Computed values

## Y4LiZn (#123)
r2SCAN+D3(BJ)+SOC results
density of states within about 0.2 eV of the Fermi energy: 1.189 states/eV per atom

## ordered Cd0.2Zn0.8O (#160), +1% biaxial strain in the (0001) plane
DD-r2SCANH results
calculated band gap: 2.24 eV

## SnCSi6 (#25)
HSEsol results
atomic volume: 18.1 Å^3/atom

## NiCu2Sn4 (C2/m)
PET-OMat-S (machine-learned potential) results
enthalpy of formation: -0.09 eV per atom

## KNaZn3O4 (#8)
DFT-PBEsol results
incompressibility: 82 GPa

## YAgS2 (#25)
MS0 results
enthalpy of formation: -1.35 eV per atom

## Y4Au3Cd (#123)
DFT (LDA) results
density of states within about 0.2 eV of the Fermi energy: 0.697 states/eV per atom

## β-MoGe2 (I4/mmm), -0.8% uniaxial strain along [001]
r2SCAN+D3(BJ) results
atomic volume: 14.7 Å^3/atom
experiment: unstrained MoGe2 (Pnma): volume = 15.65 Å³/atom (diffraction)

## La2Br4ICl (#38), +1.2% shear strain between [010] and [100]
DFT (r2SCAN) results
calculated lowest direct band-gap energy E_dir: 2.862 eV

## CsRbGeBr4 (#107), -2% biaxial strain in the (110) plane
DFT-PBEsol results
atomic volume: 35.7 Å^3/atom

## K2CaCd2Te4 (#12)
SOGGA11 results
mh* (harmonic average over directions): 0.886 m₀

## Ba2Nb2O7 (#12), at 12 GPa
r2SCANh results
calculated lowest direct band-gap energy E_dir: 4.121 eV

## cadmium selenide (CdSe) (#136)
DFT (r2SCAN) results
remark: doubtful
static dielectric constant: 9.3
experiment: CdSe (wurtzite, P63mc): static permittivity = 10.6 (300 K)

## NiPd2Zn (#225)
DFT-PBEsol results
density of states within about 0.2 eV of the Fermi energy: 1.054 states/eV per atom
⟨vF⟩: 1.872 10⁵ m/s
spin polarization near the Fermi level: -59.57 %
polycrystalline shear modulus in the Voigt-Reuss-Hill approximation: 48.04 GPa
Young's modulus (Voigt–Reuss–Hill average): 132.7 GPa
elastic stiffness constant C11: 199.4 GPa

## ordered Sn0.125Ge0.25Si0.625 (#160)
DFT-PBEsol results
atomic volume: 22.3 Å^3/atom

## aluminum sulfide (Al2S3) (#109)
DFT (r2SCAN) results
a-axis length: 6.732 Å
c-axis lattice parameter: 10.56 Å
calculated density: 2.083 g/cc
average distance from each atom to its closest neighbor: 2.228 Å
shortest Al nearest-neighbor distance: 2.200 Å
experiment: Al2S3 (hexagonal, P63mc): density = 2.37 g/cm³

## RbKMgH4 (#107), at 20 GPa
DFT (r2SCAN) results
volume change: -32.68 %

## V3Mo2 (#69)
DFT (r2SCAN) results
density of states within about 0.4 eV of the Fermi energy: 1.032 states/eV per atom
Γ-point frequency of the computational cell's topmost phonon branch: 294.9 cm-1

## Ti3W3Ge2Si (P-62m)
DFT-PBEsol results
minimum optical phonon frequency ω_min at the Γ point (imaginary modes negative): 104.1 cm-1

## Ba4SbAs3O14 (#12)
DFT (r2SCAN) results
calculated band gap: 1.01 eV

## SrInAlTe2Se2 (#30)
DFT-PBEsol results
remark: doubtful
static dielectric constant: 12.4

## ordered SnS0.6Se0.4 (#166), on the lattice of Pb5S3Se2
DFT (r2SCAN) results
minimum optical phonon frequency ω_min at the Γ point (imaginary modes negative): -106.4 cm-1

## CaCuAl (P4/nmm)
PET-MAD-S 1.6 (machine-learned potential) results
incompressibility: 46 GPa

## Ti3RuZnCd (I4/mmm)
r2SCAN-L results
calculated band gap: 0.00 eV

## RbBiSeTe (#160)
mBEEF results
atomic volume: 36.0 Å^3/atom

## Pb3Zr2SnO9 (#156), on the lattice of Pb3Zr2TiO9
hybrid DFT (HSE06) results
calculated band gap: 4.15 eV

## rhombohedral perovskite potassium niobate, +3% shear strain between [11-20] and [1-100]
mBEEF results
E(ε) − E(0): 2.380 meV/atom
shear stress σs: 1.903 GPa

## ScCoPtAg (#47)
DFT (LDA) results
net spin moment: 0.18 μB/atom

## BePb4S5 (#71)
DFT-PBEsol results
atomic volume: 22.9 Å^3/atom

## KAgF2 (#194)
hybrid DFT (HSE06) results
atomic volume: 17.1 Å^3/atom

## Sc2CoIn (P4/mmm)
DFT (r2SCAN) results
remark: without LO-TO splitting
maximum zone-center phonon frequency (no LO-TO splitting): 264 cm-1

## ordered Mg0.25Cd0.75Te (#156), +2% uniaxial strain along [1-100], other dimensions held
TASK results
calculated band gap: 2.18 eV